DFT results

| formula | symmetry | system | method | remark | result | observed |
|---|---|---|---|---|---|---|
| SiZr3O8 | P-4m2 | - | PBEsol | - | density 5.609 g/cm³; mean distance to the nearest neighbour 1.988 Å; lattice constant a 3.476 Å; lattice constant c 10.53 Å; mean distance from the Si site to its 4 nearest neighbours 1.912 Å | - |
| FeN3O3Br | P6_3mc | - | r2SCAN+rVV10 | doubtful | hole mass (harmonic mean over directions) 4.776 m_e | - |
| NaRhS2 | R3m | - | PET-OMAD-S (machine-learned potential) | - | volume 17.6 Å³/atom | - |
| B20 PtAl | P2_13 | +1% uniaxial strain along [110] | PBEsol | - | calculated band gap 0.00 eV | unstrained PtAl (cubic chiral B20 (FeSi type), P213): band gap = 0 eV (metallic, no gap) |
| BaCa2Sn4 | Immm | - | PBEsol | - | density of states within about 0.2 eV of the Fermi level 0.472 states/eV per atom; shear modulus (Hill average) 18.61 GPa; Young's modulus (Hill average) 47.90 GPa; Poisson's ratio (Hill average) 0.287; longitudinal speed of sound in a polycrystal 3.462 km/s; transverse speed of sound in a polycrystal 1.892 km/s | - |
| LaLuS3 | Pnma | - | HSE06+BSE | - | refractive index at 589 nm with excitons 2.728 | - |
| Pt3Cu5 | I-4m2 | - | PET-OMat-S (machine-learned potential) | - | bulk modulus 179 GPa | - |
| V3PO7 | R3m | spins parallel | mTASK | - | largest spin moment on one atom 2.064 μB | - |
| Os4Al | I4/m | - | PET-OMat-S (machine-learned potential) | - | formation energy 0.05 eV/atom | - |
| CsAcSe2 | P6_3/mmc | - | SevenNet-l3i5 (machine-learned potential) | - | formation energy -1.80 eV/atom | - |
| SnSSe | Pm | - | HSEsol | - | calculated smallest direct gap 1.444 eV | - |
| VPtSe3Te | C2/m | - | HSE06 | - | calculated band gap 0.00 eV | - |
| Cu2CdGeSe2Te2 | C2 | -1.6% biaxial strain in the (010) plane | r²SCAN | - | volume 25.5 Å³/atom | - |
| GdCoPb5 | P4/mmm | +1% biaxial strain in the (001) plane | HISS | - | volume 27.5 Å³/atom | - |
| Hf2FeCo6 | C2/m | +2% biaxial strain in the (010) plane | r²SCAN | - | density of states within about 0.2 eV of the Fermi level 0.902 states/eV per atom; spin polarisation near the Fermi level -51.98 %; largest spin moment on one atom 2.543 μB | - |
| Mg4Ge3Se5Te2 | R3m | -3% biaxial strain in the (0001) plane, other dimensions held | r²SCAN | - | calculated band gap 0.51 eV | - |
| CO2 | Pnma | at 2 GPa | HSE06+D3 | without LO-TO splitting | highest zone-center phonon 2491 cm-1 | CO2 (alpha-CO2 (cubic), Pa-3): highest zone-centre phonon = 2344 cm⁻¹ (film, 65 K, infrared transmission spectroscopy) |
| Co3Sn2AgIn2 | R3m | on the lattice of Co3Ni2AgIn2 | BEEF-vdW | - | density of states within about 0.2 eV of the Fermi level 0.524 states/eV per atom; spin polarisation near the Fermi level -1.15 %; largest spin moment on one atom 0.535 μB | - |
| AgAu2CuIn2 | P3m1 | - | LDA | - | calculated band gap 0.00 eV | - |
| PbO | Amm2 | - | LDA | doubtful: it relaxed to a cell whose proportions differ from the given one's by over 8% | volume 21.3 Å³/atom | PbO (P4/nmm): volume = 19.63 Å³/atom (78 K, diffraction) |
| Ni3Au2AgPb2 | Amm2 | - | PET-OMat-S (machine-learned potential) | - | shear modulus (Hill average) 11.50 GPa; Young's modulus (Hill average) 32.54 GPa; Poisson's ratio (Hill average) 0.415; longitudinal speed of sound in a polycrystal 2.561 km/s; transverse speed of sound in a polycrystal 0.976 km/s; elastic Debye temperature 124.0 K | - |
| SrSbAsO6 | P-31m | - | SevenNet-l3i5 (machine-learned potential) | - | transverse speed of sound in a polycrystal 3.071 km/s; elastic Debye temperature 423.0 K | - |
| RaSr2Pb6As6 | P-31m | - | r2SCAN0 | - | calculated band gap 1.17 eV | - |
| Ba2Au4Zn3Ga | P-4m2 | +4.5% biaxial strain in the (001) plane, other dimensions held | mBEEF | - | density of states within about 0.2 eV of the Fermi level 0.385 states/eV per atom | - |
| BaGa2B2O7 | Cmcm | -4.5% biaxial strain in the (001) plane, other dimensions held | PBEsol | - | calculated smallest direct gap 4.389 eV | - |
| ZnIn2Se4 | P-42m | - | r²SCAN | - | volume 27.3 Å³/atom | ZnIn2Se4 (I-4): volume = 26.60 Å³/atom (diffraction) |
| Mg3Lu4Al | P4/mmm | on the lattice of Mg3Sc4Al | AM05 | - | density of states within about 0.2 eV of the Fermi level 0.801 states/eV per atom | - |
| MoRuIrO6 | P3m1 | -3.6% biaxial strain in the (0001) plane | PBEsol | - | magnetic moment 0.16 μB/atom | - |
| LuHI2 | P63/mmc | - | HSE06+D3(BJ) | - | calculated smallest direct gap 4.033 eV | - |
| IAtCl2 | P-1 | - | HSE06+D3(BJ) | - | calculated band gap 1.19 eV | - |
| V2MoFe | Fm-3m | - | r²SCAN | - | density of states within about 0.2 eV of the Fermi level 0.381 states/eV per atom; shear modulus (Hill average) 119.3 GPa; Young's modulus (Hill average) 307.5 GPa; elastic constant C11 475.6 GPa; elastic constant C12 126.0 GPa; elastic constant C44 92.00 GPa | - |
| Sr3Ag2Zn2P4 | P-3m1 | +2.4% biaxial strain in the (10-10) plane | vdW-DF-cx | - | density of states within about 0.4 eV of the Fermi level 0.084 states/eV per atom | - |